Computed values

Calculations on GaInAsSb (space group R3m) with LDA yield a volume of 27.7 Å³ per atom.
Calculations on 1T-titanium ditelluride (space group P-3m1) (-2.4% isotropic strain within the (0001) plane) with LDA yield a volume of 23.6 Å³ per atom. In experiments on unstrained TiTe2 (P-3m1), the volume is 26.76 Å³/atom (diffraction).
With SevenNet-l3i5 (machine-learned potential), we obtain for MnMoN2 (space group P-6m2) (at 9 GPa) a volume of 9.2 Å³ per atom.
Calculations on TiZrBa2S6 (space group P-3m1) (-3.6% isotropic strain within the (11-20) plane) with rev-vdW-DF2 yield a volume of 23.2 Å³ per atom.
With GGA-PBEsol, we obtain for CrTiCSi (space group R3m) a volume of 11.6 Å³ per atom.
Calculations on Ga5NP2As2 (space group R3m) with GGA-PBE yield a volume of 20.1 Å³ per atom.
Calculations on ordered In0.25Ga0.75N (space group Cm) (+1% isotropic strain within the (100) plane) with GGA-PBE yield a volume of 13.0 Å³ per atom.
With MACE-MPA-0+D3(BJ) (machine-learned potential), we obtain for Sn3GeO8 (space group Cm) a volume of 13.4 Å³ per atom.
Calculations on β-Ga2O3 (space group C2/m) (+2% uniaxial strain along [010]) with GFN1-xTB (tight binding) yield a volume of 11.3 Å³ per atom. In experiments on unstrained Ga2O3 (C2/m), the volume is 10.44 Å³/atom (273 K, diffraction).
With GGA-PBE, we obtain for MgZnSSe (space group P3m1) a volume of 23.9 Å³ per atom.
With Tersoff (force field), we obtain for silicon carbide (space group P63mc) (-0.5% isotropic strain within the (0001) plane) a volume of 10.3 Å³ per atom. When unstrained SiC (R3m) is measured, the volume is 10.33 Å³/atom (diffraction).
Calculations on CdPb5Te6 (space group C2/m) with GFN1-xTB (tight binding) yield a volume of 30.1 Å³ per atom.